Calculated properties

According to DFT (PBE), Ni3Fe (Fm-3m, No. 225) has a V/N of 11.2 Å3/atom. When Ni3Fe (Pm-3m) is measured, the volume is 11.14 Å³/atom (diffraction).
At the DFT (PBE) level, CoCu5Sn6 (P-3m1, No. 164) (under uniaxial strain of -1% in the [1-100] direction) shows a V/N of 18.8 Å3/atom.
According to r2SCAN meta-GGA, In3AlO6 (R3, No. 146) has a theoretical Eg of 2.16 eV.
At the DFT (PBEsol) level, AuNi2 (I4/mmm, No. 139) shows a magnetization M of 0.32 μB per atom.
According to DFT (PBE), Ge3SiO8 (C2) (-1.6% biaxial strain in the (010) plane) has a V/N of 15.2 Å3/atom.
At the DFT (PBEsol) level, a two-dimensional crystal of Mg3CuCl8 shows a magnetization M of 0.08 μB per atom.
According to DFT (PBE), BaTi3O6 (P4/mmm, No. 123) (at p = 12 GPa) has a maximum spin magnetic moment on a single atom of 0.999 μB.
According to DFT (PBEsol), Ti2CSi (R-3m, No. 166) (-1.6% isotropic strain within the (0001) plane) has an out-of-plane strain normal to (0001) of 1.107 %.
According to DFT (PBE), YGa3 (Pm-3m, No. 221) (at the lattice parameters of YAl3) has a compression modulus of 71 GPa.
At the HSE06@PBE level, CdZn3O4 (Amm2, No. 38) shows a theoretical Eg of 1.75 eV. When CdZn3O4 (alloy, P63mc) is measured, the band gap is 2.46 eV (film, near-band-edge luminescence).
At the PBE+D3 level, Al2SeS (P-6m2) shows a compression modulus of 33 GPa.
According to DFT (PBE), Co2OS (P-4m2, No. 115) (non-spin-polarized) has a V/N of 12.1 Å3/atom.
According to r2SCAN meta-GGA, hcp Ag (P63/mmc, No. 194) (-1.5% isotropic strain within the (11-20) plane) has an average DOS within approximately ±0.2 eV of the Fermi level of 0.272 states/eV per atom and an average vF of 13.75 10⁵ m/s.
At the PET-OMAD-S (machine-learned potential) level, HgBr (I4/mmm, No. 139) (remark: doubtful: it includes the strain energy of another functional's geometry) shows a ΔHf of -0.50 eV/atom. In the lab, HgBr (I4/mmm) shows a formation enthalpy of -206.94 kJ/mol for Hg2Br2, or -0.5362 eV/atom (298 K).
At the DFT (PBE) level, In3GaAs4 (Cm, No. 8) shows a density of 5.272 g/cm^3, a nearest-neighbor distance averaged over all atoms of 2.586 angstrom, a length of lattice vector a of 14.26 angstrom, a cell parameter along the b axis of 4.296 angstrom, a unit-cell parameter c of 7.455 angstrom and a conventional unit-cell parameter β of 99.93 °.
At the DFT (PBEsol) level, Nb2W (Fmmm, No. 69) shows a V/N of 16.8 Å3/atom.
According to MACE-MPA-0 (machine-learned potential), CoCu3Al8 (C2, No. 5) has a G_VRH of 39.93 GPa, a Young's modulus (Voigt–Reuss–Hill average) of 106.9 GPa, a Poisson's ratio νH in the Hill approximation of 0.339, a longitudinal acoustic velocity (polycrystalline average) of 6.087 km/s, a polycrystalline shear wave velocity of 3.005 km/s and a ΘD (elastic) of 411.3 K.
According to PET-OMat-S (machine-learned potential), InGaAl2Sb4 (Cm) has a ΔHf of -0.13 eV/atom.
According to DFT (PBEsol), AlVS4 (I-4, No. 82) has an electron effective mass m* of 0.78 m_0.
At the PET-MAD-S 1.6+D3(BJ) (machine-learned potential) level, YSc2InN4 (P2/m, No. 10) shows a lowest ω_opt(Γ) (< 0 if imaginary) of 128.1 cm^-1.
At the HSE06@PBE level, Ga2SeS (P-6m2, No. 187) (-2.4% isotropic strain within the (0001) plane) shows a theoretical minimum direct band gap of 2.677 eV.
According to DFT (PBE), RuNbO4 (Cmmm, No. 65) has an average DOS within approximately ±0.2 eV of the Fermi level of 0.570 states/eV per atom, a spin polarization around the Fermi energy of -45.02 % and a maximum spin magnetic moment on a single atom of 0.802 μB.
At the DFT (PBEsol) level, CaNi4O8 (R-3m, No. 166) shows a theoretical Eg of 0.00 eV.
According to GFN1-xTB (tight binding), zinc-blende GaN (F-43m) has a compression modulus of 97 GPa. Experiment gives GaN (wurtzite, P63mc) a bulk modulus of 187 GPa (high-pressure X-ray diffraction).
According to PET-OMAD-S+D3(BJ) (machine-learned potential), CdZnGe4O10 (Amm2, No. 38) (-1.6% isotropic strain within the (001) plane) (remark: doubtful: it relaxed to a cell whose proportions differ from the given one's by over 8%) has a V/N of 11.0 Å3/atom.
At the r2SCAN meta-GGA level, Y2ScInN4 (Cccm, No. 66) shows a theoretical Eg of 1.21 eV.
At the PET-OMat-S (machine-learned potential) level, BaSrIn4P4 (P-3m1) shows a V/N of 27.8 Å3/atom.
At the DFT (PBE) level, Pd2PtNi5 (Cmmm, No. 65) (at the lattice parameters of Fe2PtNi5) shows an average DOS within approximately ±0.2 eV of the Fermi level of 1.458 states/eV per atom, a spin polarization around the Fermi energy of -67.62 % and a maximum spin magnetic moment on a single atom of 0.696 μB.
According to DFT (PBEsol), VSi5C6 (P3m1, No. 156) (ferromagnetic (10-10) sheets with alternating magnetization) has an average DOS within approximately ±0.4 eV of the Fermi level of 0.183 states/eV per atom, a maximum spin magnetic moment on a single atom of 0.000 μB and a ΔE with respect to the FM-initialized state of 9.10 meV per V atom.
At the DFT (PBE) level, α-Ga4GeO8 (at p = 6 GPa) shows a direction-averaged hole mass mh (harmonic mean) of 3.313 m_0.
At the SevenNet-0 (machine-learned potential) level, SbFeSe3 (R3, No. 146) (under uniaxial strain of +0.8% in the [11-20] direction) shows an E_strained − E_unstrained of 0.233 meV per atom and a σ (uniaxial, tension positive) of 0.435 GPa.
According to DFT (PBEsol), LiMgZnMn3O8 (R3m, No. 160) (-2.25% isotropic strain within the (0001) plane) has an out-of-plane strain normal to (0001) of 1.626 %.